a calculation of effective masses (r2SCAN on HSE06's structure, without spin-orbit coupling) run on dolomite-type MgSnB₂O₆ finished: electron density-of-states effective mass = 0.74 m_e, hole DOS mass = 12.97 m_e, average hole effective mass = 3.40 m_e, minimum energy separation to the next conduction band for states near the CBM = 2.67 eV, lightest principal electron mass = 0.58 m_e, effective electron mass mn* in the direction of largest mass = 1.36 m_e
r2SCAN run on Ta₄AuBi₁₀LaO₂₈ in P1, no. 1, (011) facet finished: γ_surf = 0.7 J/m^2
r2SCAN run on MoReP2 in Pmc21, (011) surface, slab: large finished: r2SCAN Ead(H₂O) = -0.86 eV, r2SCAN Ead(NH₃) = -1.22 eV, H₂O adsorption energy minus NH₃ adsorption energy with the r2SCAN meta-GGA functional = 0.36 eV
r2SCAN run on Sc7Ti22TaW3N33 in P1, (001) surface finished: γ_surf = 2.0 J/m^2
r2SCAN+rVV10 run on GaBiF₈ in C2/m, no. 12 finished: mean atomic volume = 15 Å³/atom
r2SCAN run on Fe₅LiAs₄ in C2/m, no. 12 finished: theoretical density = 6.87 g/cm3, energy above the convex hull of competing phases = 39 meV per atom, cohesive energy per atom = 3.81 eV atom⁻¹, DOS(EF) = 0.38 per eV per atom
r2SCAN run on IrO2 in I4/m finished: mean atomic volume = 13 Å³/atom [measured: IrO2 (P42/mnm): volume = 10.68 Å³/atom (diffraction)]
r2SCAN run on AlCuSe₂ in Pmc2₁, no. 26 finished: ion-clamped dielectric constant (r²SCAN) = 6.84 [measured: AlCuSe2 (I-42d): electronic permittivity = 6.3 (298 K, from refractive index squared)]
r2SCAN run on ZrBa₄Se₆ in R3̄c, no. 167 finished: total magnetic moment per atom = 0.0 μB per atom
r2SCAN run on NaZr₇Al₆C₁₀Bi₂ in P3̄m1, no. 164 finished: total magnetic moment per atom = 0.0 μB per atom
r2SCAN run on Ni8Zn3Ga3Sn10 in R3m finished: theoretical density = 8.00 g/cm3, energy above the convex hull of competing phases = 41 meV per atom, cohesive energy per atom = 3.62 eV atom⁻¹, DOS(EF) = 0.32 per eV per atom
r2SCAN+rVV10 run on InAc₅As₄ in Cmcm, no. 63 finished: formation energy per atom = -1.5 eV atom⁻¹
r2SCAN run on Ra2CeRuO6 in Fm-3m finished: incompressibility = 145 GPa
r2SCAN+rVV10 run on InPb₅Cs₆Br₁₈ in P1̄, no. 2 finished: formation energy per atom = -1.5 eV atom⁻¹
HSE06 run on AlGaMgO₄ in Imma, no. 74 finished: calculated minimum vertical gap between the valence and conduction bands = 5.30 eV
r2SCAN run on Ta₃LiN₄ in Pm3̄m, no. 221 finished: incompressibility = 324 GPa
r2SCAN+rVV10 run on ordered CdTe₀.₅Se₀.₅ in R3m, no. 160 finished: incompressibility = 47 GPa
r2SCAN+rVV10 run on Bi₈S₃ in R3̄m, no. 166, neutral bismuth vacancy finished: M_tot(with vacancy) − M_tot(pristine) = 0.00 Bohr magnetons
HSE06 run on ordered Cd₀.₅Zn₀.₅Sb in P2₁2₁2₁, no. 19 finished: calculated minimum vertical gap between the valence and conduction bands = 0.75 eV, calculated Eg (with SOC) = 0.42 eV
r2SCAN+rVV10 run on AuCs₃I₂ in Amm2, no. 38 finished: conduction-band effective mass = 0.75 m_e
r2SCAN run on Cu₄Ni₃CoV₄ in P2/m, no. 10 (remark: the magnetic order is undecided) finished: total magnetic moment per atom = 0.0 μB per atom
r2SCANh run on NiMg₃O₄ in Cm, no. 8 finished: formation energy per atom = -2.4 eV atom⁻¹
r2SCAN run on Ca8Hf3GeO16 in P21/m, (21-1) surface finished: γ_surf = 0.9 J/m^2
PBEsol run on Ga₁₃Cs₃As₁₀ in R3̄, no. 148 finished: total magnetic moment per atom = 0.0 μB per atom
r2SCAN run on Ta5C3N3 in Cmcm finished: theoretical density = 12.72 g/cm3, energy above the convex hull of competing phases = 125 meV per atom, cohesive energy per atom = 7.83 eV atom⁻¹, DOS(EF) = 0.25 per eV per atom
r2SCAN run on CoScGe in I4/mmm, no. 139 finished: mean atomic volume = 16 Å³/atom
r2SCAN+rVV10 run on BiSr₃O in Pm3̄m, no. 221 finished: theoretical density = 6.00 g/cm3, energy above the convex hull of competing phases = 132 meV per atom, cohesive energy per atom = 3.94 eV atom⁻¹, DOS(EF) = 0.51 per eV per atom
r2SCAN+rVV10 run on Hg₂SO₃F₄ in P2₁, no. 4, (001) facet finished: IE (semilocal DFT) = 8.36 eV, semi-local DFT electron affinity (EA) = 7.01 eV
r2SCAN+U run on Mo₂Y₂O₇ in I4₁/a, no. 88 finished: calculated E_gap = 0.9 eV
r2SCAN+U+rVV10 run on TcCuO₄ in P4̄3m, no. 215 finished: theoretical density = 4.81 g/cm3, energy above the convex hull of competing phases = 21 meV per atom
r2SCAN run on Ti₁₃B₁₂ in Cmmm, no. 65 finished: theoretical density = 4.37 g/cm3, energy above the convex hull of competing phases = 111 meV per atom, cohesive energy per atom = 6.15 eV atom⁻¹, DOS(EF) = 0.46 per eV per atom
r2SCAN+U run on Bi₂BaO₄ in C2/m, no. 12 finished: calculated E_gap = 2.7 eV